K6MnF8 [Fm-3m, No. 225] by r2SCAN+U → volume 19.2 Å³/atom
Ga7RhMo8O32 [Fmm2] by r2SCAN+U → shear modulus 104 GPa, Young's modulus 271 GPa
WRu6Ga5 [Cmmm, No. 65], (010) surface plane by RPBE → adsorption energy of H by RPBE -0.23 eV, adsorption energy of S by RPBE -1.26 eV, adsorption energy of H less that of S by RPBE 1.03 eV
Mg3Hf2In3 [Pmmm, No. 47] by r2SCAN meta-GGA → volume 21.1 Å³/atom
Nb3B2 [P4/mbm, No. 127], interstitial nitrogen atom by r2SCAN meta-GGA → volume that one added N atom takes up 7.1 Å³, change of the cell's net moment with one N atom added 0.00 μB
AgMg2InS4 [Pmn21] by r2SCAN meta-GGA → density 3.51 g/cm³, energy above competing phases 14 meV/atom, cohesive energy 3.68 eV/atom
Mg3Ir2In2 [R-3m, No. 166] by r2SCAN meta-GGA → shear modulus 28 GPa, Young's modulus 77 GPa
Mg2VO4 [I41/amd] by r2SCAN meta-GGA (remark: the magnetic order is undecided) → largest atomic moment 0.75 μB, magnetisation 0.16 T, lead of parallel spins over the best other order 0.0 meV per magnetic atom
ErPdIn [P-62m, No. 189], (11-21) surface plane by r2SCAN meta-GGA → adsorption energy of H by r2SCAN -0.649 eV, adsorption energy of CO by r2SCAN -1.34 eV, adsorption energy of H less that of CO by r2SCAN 0.69 eV
Na2CdSnS4 [I-4, No. 82] by r2SCAN meta-GGA → density 3.16 g/cm³, energy above competing phases 28 meV/atom, cohesive energy 3.23 eV/atom
Hf3InC [Pm-3m, No. 221] by r2SCAN meta-GGA → magnetic moment 0.00 μB/atom
Rh2Pt7 [P-31m, No. 162], (0001) surface plane by r2SCAN meta-GGA → adsorption energy of H by r2SCAN -0.382 eV, adsorption energy of CO by r2SCAN -1.57 eV, adsorption energy of H less that of CO by r2SCAN 1.19 eV
ThTi7O16 [P1, No. 1] by r2SCANh → magnetic moment 0.00 μB/atom
Zn8NiSc15O32 [C2/m, No. 12] by HSE06 hybrid DFT (remark: the magnetic order is undecided) → magnetic moment 0.02 μB/atom
Ba3InN [C2/m, No. 12] by r2SCAN meta-GGA → shear modulus 7 GPa, Young's modulus 19 GPa
Mg4ZnO5 [I4/m, No. 87] by r2SCAN, averaged at 300 K, over all directions → mean hole mass 2.26 mₑ
Na3CoO3 [P-1] by r2SCAN+U → volume 13.6 Å³/atom [lab value: volume 13.78 Å³/atom (diffraction)]
SrVTeO6 [P-31c, No. 163] by r2SCAN meta-GGA → bulk modulus 104 GPa
C6H10O2N2·H2O [P-1, No. 2] by r2SCAN+rVV10 → magnetic moment 0.00 μB/atom
Sc2Pt3Si5 [Ibam, No. 72], (021) surface plane by r2SCAN meta-GGA → surface energy 1.31 J/m2
Ba3Zn2In3 [Cmcm] by r2SCAN+rVV10 → shear modulus 17 GPa, Young's modulus 43 GPa
TaNbTc2 [Fm-3m, No. 225], (311) surface plane by r2SCAN meta-GGA → surface energy 3.42 J/m2
phoenicochroite (Pb2CrO5) by r2SCAN meta-GGA → magnetic moment 0.00 μB/atom
ZrNb2B4 [Immm, No. 71] by r2SCAN meta-GGA → magnetic moment 0.00 μB/atom
V6IrGe [Pm-3], (100) surface, slab: large by learned potential, on a structure that it relaxed and DFT didn't → adsorption energy of CO by a learned potential, on a structure that it relaxed and DFT didn't -1.93 eV
Mg24Al15SbN32 [P1] by r2SCAN meta-GGA → electronic permittivity by r2SCAN 4.72
spinel Sn3N4 [Fd-3m] by r2SCAN meta-GGA → volume 13.2 Å³/atom
HfZr4C4 [I4/m] by r2SCAN meta-GGA → magnetic moment 0.00 μB/atom
GaTi4N3 [P6_3/mmc, No. 194] by r2SCAN meta-GGA → formation energy -1.65 eV/atom
Ti4TaMo [C2/m, No. 12], (101) surface plane by r2SCAN meta-GGA → surface energy 2.18 J/m2
HfOS [P2_13, No. 198] by r2SCAN meta-GGA → shear modulus 65 GPa, Young's modulus 170 GPa
Cr2AlC MAX phase [P6_3/mmc, No. 194] by DFT (PBEsol) → shear modulus 147 GPa, Young's modulus 355 GPa [lab value: shear modulus 116 GPa (sample of density 5.1 g/cm3), Young's modulus 288 GPa (sample of density 5.1 g/cm3)]